Calculated properties

Compound	Space group	Method	Volume [Å3/atom]	experiment
Ti₂Pt₂SiGe	P4̄m2, tetragonal	DFT-PBE	17.5	-
Mn	Fm-3m	DFT-PBE	10.7	Mn (I-43m): volume = 12.20 Å³/atom (diffraction)